Within DD-PBE0, α-Al4SiC4 (+0.75% biaxial strain in the (0001) plane) is found to have a computed band gap of 1.96 eV. Measurements on unstrained Al4SiC4 (hexagonal wurtzite-type Al4SiC4, P63mc) find a band gap of 2.5 eV (phase modulated spectroscopic ellipsometry).
Bi3SbO8 in P-1 was studied in r²SCAN+D3(BJ)-ATM, where its computed band gap equals 2.11 eV.
Within WC, BaCu4Sb2 in Cmmm is found to have a computed band gap of 0.00 eV.
Within RS-DDH, ordered MgTe0.5S0.5 in Cm, monoclinic is found to have a computed band gap of 3.31 eV.
ordered Ga1.5Al0.5AsBi in P3m1, trigonal (on the lattice of Ga3AlAs2Sb2) was studied in r2SCAN meta-GGA, where its computed band gap equals 0.00 eV.
Within evGW0@r²SCAN, CaMg7O8 in P3m1, trigonal is found to have a computed band gap of 6.03 eV.
Cu5Ga in Cmmm (+1% biaxial strain in the (001) plane) was studied in DFT (PBEsol), where its computed band gap equals 0.00 eV.
Cr2MoSi in Ama2, orthorhombic was studied in HSE12s+SOC, where its computed band gap equals 0.00 eV.
BaCaBeSb2 in Cmc21, orthorhombic was studied in HISS, where its computed band gap equals 0.81 eV.
Ga2Se2Te in I41md (-4.5% biaxial strain in the (110) plane, other dimensions held) was studied in r²SCANh, where its computed band gap equals 2.40 eV.
Within HSE06 hybrid DFT, Ca3NF3 in P21/m, monoclinic is found to have a computed band gap of 3.42 eV.
Within B3PW91, ScAg3As2O8 in C2/m, monoclinic (+3% uniaxial strain along [010]) is found to have a computed band gap of 2.92 eV.